Computed values

| Crystal | Symmetry | System | experiment | Functional | Volume [Å³ per atom] |
|---|---|---|---|---|---|
| hexagonal AlB2N3 | P6_3mc | - | - | PBEsol | 7.4 |
| double perovskite Ba2MgMoO6 | - | - | - | MS0 | 13.3 |
| TiPtPd | P4/nmm | - | - | SG4 | 15.1 |
| triclinic BrCoI3Zn | P1 | - | - | r2SCAN+D3(BJ) | 36.4 |
| orthorhombic AlCoCuTi | Pmmm | - | - | r2SCAN | 12.8 |
| hexagonal gadolinium(III) oxide | - | -2.4% (10-10) biaxial strain | unstrained Gd2O3 (Ia-3): volume = 15.70 Å³/atom (diffraction) | rigid-ion Morse (force field) | 14.9 |
| orthorhombic As2BaPd | Cmcm | - | - | SevenNet-l3i5 (machine-learned potential) | 24.1 |
| trigonal ordered Ga0.25Al0.75N | P3m1 | under an applied pressure of 15 GPa | - | PBEsol | 10.0 |
| orthorhombic ordered Mg0.5Zn0.5S0.25Se0.75 | Pmm2 | - | - | PET-MAD-S 1.6 (machine-learned potential) | 23.6 |
| rhombohedral ordered InSe0.5S0.5 | R3m | - | - | r2SCAN+rVV10 | 27.9 |
| cubic Ba2ScSr | F-43m | - | - | r2SCAN | 47.3 |
| orthorhombic ordered Cd0.25Zn0.75S | Amm2 | - | - | r2SCAN+D3(BJ) | 20.6 |
| trigonal ordered In0.5Ga0.5Sb0.75As0.25 | P3m1 | -3% (0001) biaxial strain | - | r2SCAN | 29.1 |
| cubic Be2Zn | Fd-3m | - | - | PBEsol | 9.7 |
| Rb4IrO4 | C2/m | - | - | r2SCAN | 21.4 |
| tetragonal ditantalum silicide | I4/mcm | -1.5% (001) biaxial strain | - | HSE06 | 15.8 |
| tetragonal AgCa2NSr | P4/mmm | - | - | PBEsol | 24.1 |
| triclinic Au2GeSe2Te2Zn | P1 | - | - | PBEsol | 25.8 |
| trigonal scandium sesquisulfide | P-3m1 | - | - | PET-OMAD-S+D3(BJ) (machine-learned potential) | 19.6 |
| tetragonal Ag4Br5Na | I4/mmm | +1.6% (001) biaxial strain | - | r2SCAN | 25.0 |
| orthorhombic AlAuCaIn | Cmc2_1 | - | - | PET-OMat-S (machine-learned potential) | 22.3 |
| cubic titanium(IV) sulfide | Fd-3m | - | TiS2 (C2/m): volume = 39.12 Å³/atom (diffraction) | PBEsol | 18.5 |
| cubic Cu4LiY | F-43m | - | - | LDA | 13.9 |
| monoclinic As3CuGe2 | Cc | - | - | r2SCAN | 22.0 |
| famatinite Cu3S4Sb | I-42m | +1.6% (100) biaxial strain | unstrained Cu3S4Sb (I-42m): volume = 19.49 Å³/atom (diffraction) | PBEsol | 19.1 |
| rhombohedral dysprosium orthoaluminate | R-3c | - | - | SevenNet-0 (machine-learned potential) | 10.4 |
| orthorhombic Al5Ru | Pmmm | - | - | PBEsol | 14.9 |
| tetragonal CaGe2PdRh | I-4m2 | - | - | r2SCAN | 18.2 |
| cubic ordered CsMg0.5Cd0.5Br3 | Fm-3m | - | - | PET-MAD-S 1.6 (machine-learned potential) | 32.5 |
| orthorhombic AgNb5 | Cmmm | - | - | HSE06 | 17.8 |
| orthorhombic ordered KCuSe0.25S0.75 | Imm2 | -2.4% (010) biaxial strain | - | N12 | 21.1 |
| metacinnabar (mercuric sulfide) | - | - | volume = 25.05 Å³/atom (diffraction) | Stillinger-Weber (force field) | 25.1 |